honeycomb lithium iridate | r²SCAN+D3 | μ_spin(Ir) 0.00 μB; vs expt.: ordered moment = 0.4 μB (for Ir, 5.9 K, neutron powder diffraction)